First-principles data

Crystal	Space group	Case	Functional	Volume per atom [Å³ per atom]	experiment
rock-salt PbTe	Fm-3m	+0.5% biaxial strain in the (001) plane	DFT (PBEsol)	34	unstrained PbTe (Fm-3m): volume = 33.73 Å³/atom (diffraction)
Bi2Pb2Ca	P-3m1, no. 164	-	PET-OMAD-S (machine-learned potential)	35	-
SnHfO4	I41/amd, no. 141	-	PET-OMAD-S+D3(BJ) (machine-learned potential)	13	-
ZnCu	Fd-3m, no. 227	-	DFT (PBEsol)	12	ZnCu (Pm-3m): volume = 12.77 Å³/atom (diffraction)
WMoGeSi	Pmm2	-	DFT (PBEsol)	15	-
Nb2WTa	F-43m, no. 216	-	DFT (PBEsol)	17	-
diamond-cubic Ge	Fd-3m	-0.75% biaxial strain in the (001) plane	Tersoff (force field)	22	unstrained Ge (Fd-3m): volume = 22.63 Å³/atom (diffraction)
Mg2SiO4	Fd-3m	+0.8% uniaxial strain along [001]	PET-OMAD-S (machine-learned potential)	9	unstrained Mg2SiO4 (Fd-3m): volume = 9.36 Å³/atom (diffraction)